| formula | symmetry | lab value | method | remark | cell volume per atom [Å3/atom] |
|---|---|---|---|---|---|
| SnGe5Si2 | I-4 | - | GFN1-xTB (tight binding) | - | 24 |
| rutile-type tungsten dioxide | - | WO2 (P21/c): volume = 11.09 Å³/atom (diffraction) | DFT (PBEsol) | - | 11 |
| BeZnTe₂ | I4̄2d | - | hybrid DFT (HSE06) | - | 25 |
| Fe4ZnGa | C2/m | - | DFT (PBEsol) | - | 12 |
| cesium copper tribromide | I4/mmm | CsCuBr3 (C2221): volume = 30.98 Å³/atom (diffraction) | DFT (PBEsol) | - | 29 |
| NaCl-type tin(II) selenide | - | volume = 27.27 Å³/atom (diffraction) | DFT (r2SCAN) | - | 27 |
| TiZr₈ | P6/mmm | - | OFR2 | - | 22 |
| MgIrP | Pnma | - | DFT (r2SCAN) | - | 15 |
| V₅Se₂S₂ | C2/m | - | DFT (r2SCAN) | - | 15 |
| Hf4Ni4Al2SbAs | I-4 | - | PET-OMat-S (machine-learned potential) | - | 17 |
| Ba₂Zn₂PBiO | P1 | - | DFT (PBEsol) | doubtful: it relaxed to a cell whose proportions differ from the given one's by over 8% | 24 |
| lithium sulphide | P6₃/mmc | Li2S (Fm-3m): volume = 15.62 Å³/atom (diffraction) | DFT (r2SCAN) | - | 16 |
| Nb4Ru | C2/m | - | DFT (r2SCAN) | - | 17 |
| Mg₅YAg₆ | P2/m | - | r2SCAN+D3(BJ)+SOC | - | 19 |
| MnFe₂Co₃ | Cmmm | - | DFT (PBEsol) | - | 11 |
| AgBr₃ | R3̄m | - | PET-OMat-S+D3(BJ) (machine-learned potential) | - | 30 |
| Ti₅Co₆Cu | Immm | - | DFT (PBEsol) | - | 12 |
| MoPd7 | I4/mmm | - | DFT (PBEsol) | - | 15 |
| TlPS₃ | Immm | volume = 24.65 Å³/atom (diffraction) | hybrid DFT (HSE06) | - | 27 |
| Ga2GeTe | I-42d | - | DFT (PBEsol) | - | 26 |
| BaCaSr₂Zn₂Bi₄ | Cm | - | DFT (r2SCAN) | - | 34 |
| Zr₆RuInSi | P6̄ | - | PET-MAD-S 1.6 (machine-learned potential) | - | 21 |
| strontium metasilicate | Pna2₁ | SrSiO3 (C2/c): volume = 14.92 Å³/atom (293 K, diffraction) | DFT (r2SCAN) | - | 17 |
| Pd₃In | Pm3̄m | - | r2SCAN-L | - | 16 |